Simulation summary

According to DFT-r2SCAN, SrO2 (strontium dioxide) (I4/mmm, #139) has a volume of 13.9 Å³ per atom. When it is measured, the volume is 13.76 Å³/atom (diffraction).
According to r2SCAN+rVV10, KNaAl2Se4 (P4/mcc, #124) has a volume of 24.0 Å³ per atom.
According to DFT-r2SCAN, KCO (I4/mmm, #139) has a volume of 16.2 Å³ per atom.
According to DFT-r2SCAN, WO3 (tungstic oxide) (Cc, #9) has a volume of 16.9 Å³ per atom. Experimentally, WO3 (P21/c) has a volume of 13.24 Å³/atom (diffraction).
At the r2SCAN+rVV10 level, Li2CuAs (Cmcm, #63) shows a volume of 15.5 Å³ per atom.
At the rev-vdW-DF2 level, ThSe2 (thorium(IV) selenide) (P21/m, #11) shows a volume of 29.1 Å³ per atom. Experiment gives ThSe2 (Pnma) a volume of 25.41 Å³/atom (diffraction).
According to r2SCAN+rVV10, YAlI (P-3m1, #164) has a volume of 29.9 Å³ per atom.
At the r2SCAN+rVV10 level, Hg3Ga2S2Br4 (C2/m) shows a volume of 28.0 Å³ per atom.
According to r2SCAN+rVV10, PbB2O3F2 (P31m, #157) has a volume of 10.2 Å³ per atom.
At the r2SCAN+rVV10 level, Ag2TeO3 (silver(I) tellurite) (P21/c, #14) shows a volume of 14.7 Å³ per atom. As measured, it has a volume of 15.13 Å³/atom (diffraction).
At the r2SCAN+rVV10 level, Si2P4O3F2 (C2, #5) shows a volume of 18.4 Å³ per atom.
According to r2SCAN+rVV10, PbBI5 (P4/n, #85) has a volume of 39.4 Å³ per atom.
At the DFT-r2SCAN level, RhAsO4 (I41md) shows a volume of 10.0 Å³ per atom.
According to r2SCAN+rVV10, CsGaSe3 (P21/c, #14) has a volume of 31.7 Å³ per atom. Measurements on CsGaSe3 (P21/c) find a volume of 32.34 Å³/atom (diffraction).
At the DFT-r2SCAN level, Ti3Ge2 (P4/mbm) shows a volume of 16.0 Å³ per atom.
According to DFT-r2SCAN, Rb2TiO3 (Cmcm) has a volume of 20.9 Å³ per atom.
According to DFT-r2SCAN, CdGaPS (R3m) has a volume of 22.5 Å³ per atom.
At the DFT (LDA) level, BaCaZr2O6 (R3) shows a volume of 13.5 Å³ per atom.
According to DFT-r2SCAN, Ca2CuPS (P63/mmc, #194) has a volume of 20.2 Å³ per atom.
According to r2SCAN+rVV10, LiTlRe2O8 (P-3, #147) has a volume of 15.7 Å³ per atom.
At the DFT-r2SCAN level, GaS (gallium monosulfide) (Pnnm, #58) shows a volume of 22.9 Å³ per atom. Measurements on GaS (P63/mmc) find a volume of 21.57 Å³/atom (diffraction).
At the DFT-r2SCAN level, Ca2WO5 (C2/c, #15) shows a volume of 12.3 Å³ per atom.
At the DFT-r2SCAN level, CaZnSi2 (Cmcm) shows a volume of 18.8 Å³ per atom.
According to DFT-r2SCAN, CaRe2O8 (calcium perrhenate) (P-3m1, #164) (non-spin-polarized) has a volume of 18.6 Å³ per atom.
At the r2SCAN+rVV10 level, K2AuAs (Cmcm, #63) shows a volume of 28.6 Å³ per atom.
At the r2SCAN+rVV10 level, Rb2ZrO3 (rubidium metazirconate) (Cmcm, #63) shows a volume of 19.2 Å³ per atom.
At the DFT-HSE06 level, Pb2ZrTiO6 (lead zirconate titanate 50/50) (R3m, #160) shows a volume of 13.4 Å³ per atom.
At the DFT-r2SCAN level, ottemannite (ditin trisulfide) shows a volume of 24.9 Å³ per atom. In experiments on it, the volume is 23.28 Å³/atom (diffraction).
At the DFT-r2SCAN level, ordered Mg0.75Hg0.25 (Pm-3m, #221) shows a volume of 20.8 Å³ per atom. In experiments on Mg0.75Hg0.25 (R32), the volume is 21.68 Å³/atom (diffraction).
At the DFT-r2SCAN level, LiNiGa2 (Fm-3m, #225) shows a volume of 12.4 Å³ per atom.
According to r2SCAN+U, Y2NiCoO6 (R-3, #148) has a volume of 10.6 Å³ per atom.
At the DFT-HSE06 level, BaHfN2 (P4/nmm, #129) shows a volume of 17.9 Å³ per atom.